Computed values

Within RPBE, YZr3Si4 (Pmma) (compare: mixture) is found to have a volume in RPBE of 18.94 Å³ per atom and a formation energy in RPBE of -0.861 eV per atom.

C15 Be2Ti (compare: elements) was studied in RPBE, where its volume in RPBE equals 11.35 Å³ per atom, its formation energy in RPBE equals -0.201 eV per atom and its largest moment on an atom in RPBE equals 0.81 μB.

Within RPBE, rhombohedral Ti2ZnMgO6 (R3) (compare: mixture) is found to have a volume in RPBE of 10.90 Å³ per atom and a formation energy in RPBE of -2.500 eV per atom.

Within RPBE, rhombohedral Bi2Ge3Te6 (R-3m) (compare: mixture) is found to have a volume in RPBE of 35.70 Å³ per atom and a formation energy in RPBE of -0.133 eV per atom. Measurements on it find a formation enthalpy of -266.9 kJ/mol (powder, 298 K, EMF of concentration cells). Measurements on Bi2Ge3Te6 (R3m) find a volume of 28.37 Å³/atom (diffraction).

Within RPBE, tetragonal SrCs2F4 (I4/mmm) (compare: mixture) is found to have a volume in RPBE of 26.90 Å³ per atom and a formation energy in RPBE of -3.101 eV per atom.

Within RPBE, rhombohedral ZnTiB2O6 (R-3) (compare: mixture) is found to have a volume in RPBE of 9.75 Å³ per atom and a formation energy in RPBE of -2.207 eV per atom.

Within RPBE, KInO2 (I-42d) (compare: structure) is found to have a volume in RPBE of 20.00 Å³ per atom and a formation energy in RPBE of -1.397 eV per atom.

cubic HgTlF3 (Pm-3m) (compare: mixture) was studied in RPBE, where its volume in RPBE equals 20.84 Å³ per atom and its formation energy in RPBE equals -1.455 eV per atom.

Within RPBE, rhombohedral Au4K3 (R-3m) (compare: mixture) is found to have a volume in RPBE of 32.63 Å³ per atom and a formation energy in RPBE of -0.346 eV per atom.

Within RPBE, monoclinic Cu2SiS3 (Cc) (compare: mixture) is found to have a volume in RPBE of 18.52 Å³ per atom and a formation energy in RPBE of -0.381 eV per atom.

Within RPBE, monoclinic S4P2F12 (C2/m) (compare: mixture) is found to have a volume in RPBE of 21.34 Å³ per atom and a formation energy in RPBE of -1.839 eV per atom.

α-MoSi2 (I4/mmm) (compare: mixture) was studied in RPBE, where its volume in RPBE equals 13.75 Å³ per atom and its formation energy in RPBE equals -0.462 eV per atom. In experiments on it, the volume is 13.42 Å³/atom (diffraction) and the formation enthalpy is -131.8 kJ/mol (tetragonal, 298 K).

Within RPBE, cubic Pt8Rh8Sc6Si7 (Fm-3m) (compare: elements) is found to have a volume in RPBE of 15.77 Å³ per atom and a formation energy in RPBE of -1.007 eV per atom.

Within RPBE, hexagonal MgBa2Li2CsF9 (P63/mmc) (compare: mixture) is found to have a volume in RPBE of 15.20 Å³ per atom and a formation energy in RPBE of -3.243 eV per atom.

Within RPBE, orthorhombic PtK2P2 (Cmcm) (compare: mixture) is found to have a volume in RPBE of 29.03 Å³ per atom and a formation energy in RPBE of -0.547 eV per atom.

Li2CdCl4 (P21/m) (compare: mixture) was studied in RPBE, where its volume in RPBE equals 25.46 Å³ per atom and its formation energy in RPBE equals -1.465 eV per atom.

Within RPBE, rhombohedral Mg3TeSe2 (R3m) (compare: mixture) is found to have a volume in RPBE of 30.28 Å³ per atom and a formation energy in RPBE of -1.096 eV per atom.

Within RPBE, tetragonal Fe2BaNaO6 (P4/mmm) (compare: mixture) is found to have a volume in RPBE of 11.84 Å³ per atom, a formation energy in RPBE of -1.359 eV per atom and a largest moment on an atom in RPBE of 2.69 μB.

Within RPBE, tetragonal Ca2NF (I41/amd) (compare: mixture) is found to have a volume in RPBE of 16.51 Å³ per atom and a formation energy in RPBE of -1.877 eV per atom.

PbLuO2F (Pnma) (compare: mixture) was studied in RPBE, where its volume in RPBE equals 21.04 Å³ per atom and its formation energy in RPBE equals -2.556 eV per atom.

KAlSi3O8 (P3) (compare: structure) was studied in RPBE, where its volume in RPBE equals 16.08 Å³ per atom and its formation energy in RPBE equals -2.646 eV per atom. Experimentally, KAlSi3O8 (orthoclase, C2/m) has a formation enthalpy of -3959.7 kJ/mol, or -3.1569 eV/atom.

Within RPBE, monoclinic PbBeO4H4 (P21) (compare: mixture) is found to have a volume in RPBE of 12.93 Å³ per atom and a formation energy in RPBE of -1.255 eV per atom.

BaLaAlO4 (I4mm) (compare: structure) was studied in RPBE, where its volume in RPBE equals 14.21 Å³ per atom and its formation energy in RPBE equals -2.833 eV per atom.

Within RPBE, tetragonal TiH2 (compare: elements) is found to have a volume in RPBE of 7.34 Å³ per atom and a formation energy in RPBE of -0.395 eV per atom. Experimentally, it has a volume of 7.25 Å³/atom (diffraction) and a formation enthalpy of -144.3 kJ/mol (298.15 K).

Within RPBE, cubic IrSbTe (P213) (compare: elements) is found to have a volume in RPBE of 23.12 Å³ per atom and a formation energy in RPBE of -0.355 eV per atom.

Within RPBE, LiBa2OsO6 (Fm-3m) (compare: elements) is found to have a volume in RPBE of 14.18 Å³ per atom, a formation energy in RPBE of -1.896 eV per atom and a largest moment on an atom in RPBE of 0.35 μB. In the lab, LiBa2OsO6 (Fm-3m) shows a volume of 13.31 Å³/atom (diffraction).

Within RPBE, orthorhombic SmNdO3 (Cmc21) (compare: mixture) (remark: 4f levels left out) is found to have a volume in RPBE of 16.16 Å³ per atom and a formation energy in RPBE of -3.153 eV per atom.

Within RPBE, Li2Pt (P6/mmm) (compare: elements) is found to have a volume in RPBE of 14.10 Å³ per atom and a formation energy in RPBE of -0.537 eV per atom. Measurements on it find a volume of 13.52 Å³/atom (diffraction).

Within RPBE, InAlN2 (I-42d) (compare: mixture) is found to have a volume in RPBE of 13.33 Å³ per atom and a formation energy in RPBE of -0.448 eV per atom.

Within RPBE, tetragonal K4TeI2 (P4122) (compare: mixture) is found to have a volume in RPBE of 61.82 Å³ per atom and a formation energy in RPBE of -1.260 eV per atom.

orthorhombic Co2LuB6 (Immm) (compare: mixture) was studied in RPBE, where its volume in RPBE equals 8.88 Å³ per atom and its formation energy in RPBE equals -0.427 eV per atom.